First-principles data

rhombohedral Sr2SSe (No. 160) by PET-MAD-S 1.6 (machine-learned potential) -> atomic volume 29.3 Å3/atom
trigonal BaMoAsO6 (No. 149) by DFT-PBEsol (remark: doubtful) -> atomic volume 14.4 Å3/atom
tetragonal NdInOSe2 (No. 129) by DFT-HSE06 -> atomic volume 22.2 Å3/atom
cubic NaSrAlH6 (sodium strontium aluminum hydride) (No. 216) by DFT-r2SCAN -> atomic volume 11.2 Å3/atom
wurtzite CdS (No. 186), under uniaxial strain of +0.5% in the [1-100] direction by PET-OMat-S (machine-learned potential) -> atomic volume 26.2 Å3/atom [measured: unstrained CdS (P63mc): volume = 25.12 Å³/atom (diffraction)]
rhombohedral Cd2AlBiO6 (cadmium aluminum bismuth oxide) (No. 146) by DFT-PBEsol -> atomic volume 11.7 Å3/atom
orthorhombic Zn2GeO4 (No. 36) by DFT-r2SCAN -> atomic volume 9.6 Å3/atom [measured: Zn2GeO4 (R-3): volume = 13.41 Å³/atom (diffraction)]
monoclinic Zr4Se3S5 (No. 8) by HSE06+D3(BJ) -> atomic volume 22.6 Å3/atom